rhombohedral ScHfBeAl3 in R-3m | r2SCAN | total magnetic moment per atom: 0.00 Bohr magnetons per atom
hexagonal SrHgBi in P63mc | HSE06 | theoretical E_g: 0.00 eV
trigonal LuAl2Si2 in P-3m1, compare: mixture | PBEsol against the same mixture | ΔE vs. competing-phase mixture (PBEsol): 46 meV/atom
monoclinic AgAlCl4 in Pc | r²SCAN+rVV10 | density: 2.94 g cm⁻³ | decomposition energy (negative if stable): 8 meV/atom | E_coh per atom: 3.48 eV per atom
covellite CuS in P63/mmc | r²SCAN+rVV10, from the optical spectrum | plasma frequency of the Drude term: 3.47 eV; vs lab value: CuS (P63/mmc): plasma energy 4.5 eV (nanostructure, Drude fit)
tetragonal Na13Sn3Te2 in I4/mmm | r2SCAN | density: 2.88 g cm⁻³ | E_coh per atom: 2.07 eV per atom | N(E_F): 0.247 per eV per atom
monoclinic Na2SnO3 in C2/m | r²SCAN+rVV10 | cell volume per atom: 11.8 Å^3/atom
tetragonal Li2In3 in I41/amd | r2SCAN | total magnetic moment per atom: 0.00 Bohr magnetons per atom
orthorhombic WOBr3 in Immm | HSE06 | theoretical E_g: 1.28 eV
rhombohedral Na2Sn(OH)6 in R-3 | r²SCAN+rVV10, at 0 K, by one route | spontaneous electric polarisation (P_s): 0.0 μC/cm²
orthorhombic MoMnRh2 in Pmma | r2SCAN | total magnetic moment per atom: 0.00 Bohr magnetons per atom
hexagonal HgMo3Te2Se4 in P-6m2 | r²SCAN+rVV10 | heat of formation: -0.51 eV per atom
hexagonal TlSr(CO3)F in P-6m2 | r2SCAN | density: 5.34 g cm⁻³ | decomposition energy (negative if stable): 32 meV/atom | E_coh per atom: 5.27 eV per atom
hexagonal KYO2 in P63/mmc | r2SCAN | cell volume per atom: 16.0 Å^3/atom
Na3CrO3F3 in R3 | r²SCAN+rVV10 | total magnetic moment per atom: 0.00 Bohr magnetons per atom
hexagonal ThAuSi in P-6m2 | r²SCAN+rVV10 | total magnetic moment per atom: 0.00 Bohr magnetons per atom
rhombohedral Tl2ScSe2 in R-3m | PBE | cell volume per atom: 27.8 Å^3/atom
orthorhombic MgOsB4 in Cmmm | LDA | TDDFT absorption depth at 30.4 nm: 36.7 nm | TDDFT absorption depth at 58.4 nm: 9.1 nm | reflectivity at 30.4 nm (TDDFT): 0.90 % | reflectivity at 58.4 nm (TDDFT): 27.6 %
SrHI in P4/nmm | HSE06 | theoretical E_g: 4.09 eV
BaCuTeF in P4/nmm | r²SCAN+rVV10 | density: 6.40 g cm⁻³ | decomposition energy (negative if stable): -13 meV/atom | E_coh per atom: 4.60 eV per atom
cubic SrAgAu4 in F-43m | linear response in PBEsol | electron-phonon coupling constant λ: 0.35
Mg2RhPdSb2 in P-4m2 | r2SCAN | width of the transparency window above the lowest plasmon: 0.00 eV | width of the energy window where the principal components of Re ε differ in sign: 0.00 eV | chroma: 31 | L* colour parameter: 68 | a* value: 17 | CIE 1976 colour parameter b*: 26
t-ZrO2, temperature: 300 | Boltzmann equation in PBEsol | mean κ_L at 300 K (BTE, PBEsol): 5.48 W/mK; vs lab value: thermal conductivity 3 W/(m K) (tetragonal (Y-TZP), ceramic, yttria-stabilised)
Rh3HgInS2 in R-3m | r2SCAN | total magnetic moment per atom: 0.00 Bohr magnetons per atom